Within PBE, monoclinic Ir5NiPd2Si8 (Cm) (remark: doubtful: it includes the strain energy of another functional's geometry) is found to have an energy relative to the composition-weighted average of PdNi3Si4 and PdIr3Si4 in their Pm forms of -20.28 meV atom⁻¹. Within PET-OMAD-S+D3(BJ) (machine-learned potential), monoclinic In3SSe2 (Cm) is found to have a formation energy of -0.48 eV/atom. the (110) orthorhombic CoCu2Ni surface (Pmmm) (4.1 Å thick film) was studied in PBEsol, where its average nearest-neighbour interatomic distance equals 2.353 Å, its z_max − z_min of the slab's atomic positions equals 2.132 Å and its shortest interatomic distance equals 2.208 Å. CrFeSeTe (P3m1) was studied in PBEsol, where its net spin moment equals 1.00 μB/atom. The Sb_Se defect (site 7 of 7) in monoclinic BaGa4Se7 (Pc) (substituted fraction x = 1/14) was studied in SevenNet-l3i5+D3(BJ) (machine-learned potential), where its substitution energy E_sub equals 1.52 eV. Within PBEsol, orthorhombic O2Zr (Pnma) is found to have a calculated largest spacing between adjacent energy levels near the Fermi level of 4.261 eV and a calculated HOMO-LUMO gap of 4.261 eV. In experiments on O2Zr (phase not stated), the band gap is 5.6 eV. Within r2SCAN+D3(BJ), the neutral In_Al defect in tetragonal AlGaIn2P4 (I-4) (32-atom cell, μi = μi(pure element)) (remark: doubtful: it includes the strain energy of another functional's geometry) is found to have an energy of formation of 0.87 eV. Within r2SCAN, the (11-20) surface of HfOTe (P3m1) (8.8 Å film) is found to have an ionization potential (IP) of 5.76 eV. Ba3SrF8 (Pm-3m) was studied in LDA, where its formation energy equals -4.32 eV/atom. Within r2SCAN, tetragonal As2Ga4PSb (P-42m) is found to have a formation energy of -0.38 eV/atom. Within r2SCAN+rVV10, a thin (110)-oriented layer of AlCo (thickness ≈ 10 Å, Pt substituted for the outermost Al) (remark: doubtful) is found to have a work function φ of 5.37 eV. Within optB88-vdW, the (110) orthorhombic ordered Ge0.25Si0.75 surface (Pmma) (film thickness: 6.9 Å, termination: H) is found to have a calculated E_gap of 1.92 eV. ZnSnN2 (R3m) was studied in PBEsol, where its calculated HOMO-LUMO gap equals 0.000 eV and its calculated largest spacing between adjacent energy levels near the Fermi level equals 0.263 eV. the (110) zinc-blende CdTe surface (7.0 Å thick film) was studied in LDA, where its ionization potential (IP) equals 5.47 eV. When the (110) surface of CdTe (F-43m) is measured, the ionisation energy is 5.8 eV ((110) face). Within r2SCAN, a neutral Ir vacancy (site 1 of 2) in RhIr3O8 (P2/m) (24-atom cell) is found to have a DOS within ~0.4 eV of EF of 0.547 states/eV per atom. Within HSE06@PBE, the (110) surface of cubic diamond (C) (film thickness: 20.1 Å, termination: H) is found to have a calculated smallest direct gap of 2.667 eV. Experiment gives bulk C (Fd-3m) a smallest direct gap of 7.3 eV (ultraviolet reflectance with Kramers-Kronig analysis). Within PBE, the (11-20) surface of Au3AgIn (P3m1) (4.6 Å film) is found to have an average nearest-neighbour interatomic distance of 2.814 Å, a z_max − z_min of the slab's atomic positions of 2.817 Å and a shortest interatomic distance of 2.803 Å. The Bi_Se defect (next to 3 Nb) in trigonal NbS2Se2W (P3m1) (dopant: Bi, 12.5%) was studied in r2SCAN, where its DOS within ~0.4 eV of EF equals 0.258 states/eV per atom. Within PET-OMat-S (machine-learned potential), the (110) surface of Cu (Fm-3m) (7.6 Å film) is found to have a specific surface energy of 1.70 J/m2. In experiments on Cu (Fm-3m), the mean surface energy is 1.72 J/m² (at melting point). Within LDA, Ga substituting for Ge (site 4 of 4) in Ge4SiC (P3m1) (1 in 16) is found to have a DOS within ~0.4 eV of EF of 0.151 states/eV per atom. Within PBE+D3(BJ), the neutral V_S defect in a sheet of AsSSbTe2 (+1.5% equibiaxial in-plane strain on a 35-atom cell, with the pure elements as reservoirs) (remark: doubtful: it includes the strain energy of another functional's geometry) is found to have an energy of formation of 1.30 eV. Within HSE06@PBE, the (001) α-PbO2-type O2Sn surface (Pbcn) (5.3 Å thick film) is found to have an electron affinity χ of 6.25 eV. Experiment gives O2Sn (P42/mnm) an electron affinity of 4.8 eV. Within PBE, the (110) surface of ZrSSe (Imma) (10.7 Å film) is found to have a specific surface energy of 0.41 J/m2. the (010) orthorhombic ordered Ta0.5Nb0.5B surface (Amm2) (8.2 Å thick film) was studied in SevenNet-l3i5 (machine-learned potential), where its specific surface energy equals 3.60 J/m2. orthorhombic HfLa2O7Ti (Imma) was studied in HSE06 (remark: doubtful: it includes the strain energy of another functional's geometry), where its energy relative to the composition-weighted average of La2Hf2O7 and La2Ti2O7 in their Fd-3m forms equals 2.627 meV atom⁻¹. The neutral V_In defect in a sheet of ordered In0.5Ga0.5Se (32-atom cell, μi = μi(pure element)) was studied in MACE-MPA-0 (machine-learned potential), where its energy of formation equals 2.40 eV. Within PBEsol, hexagonal LaPt5 (P6/mmm) is found to have a formation energy of -0.73 eV/atom. Within PBEsol, monoclinic HfS8Sn2Ti (C2/m) is found to have a polycrystalline shear modulus in the Voigt-Reuss-Hill approximation of 26.61 GPa, a Young's modulus (Voigt–Reuss–Hill average) of 65.93 GPa, a highest zone-center phonon frequency of the computed cell of 337.2 cm-1, an energy relative to the composition-weighted average of TiSnS4 and HfSnS4 in their Imma forms of 1.855 meV atom⁻¹, a Voigt-Reuss-Hill Poisson ratio ν_VRH of 0.239 and an aggregate compressional wave velocity VP of 4.154 km/s. A sheet of NdLaTe6 (Amm2) (2 layers) was studied in PBE+D3(BJ) (remark: doubtful), where its work function φ equals 4.86 eV. monoclinic Hf2S6Zr (C2/m) was studied in PBE (remark: doubtful: it includes the strain energy of another functional's geometry), where its formation energy equals -1.63 eV/atom. Within LDA, the Y_Ca defect (next to 4 Pb and 8 Sn) in tetragonal Ca2Pb3Sn3 (P-4m2) (dopant: Y, 25%) (remark: doubtful) is found to have a DOS within ~0.4 eV of EF of 0.458 states/eV per atom. Within rVV10, ScSnGeSbSeS4 (P3m1) is found to have a calculated E_gap of 0.65 eV.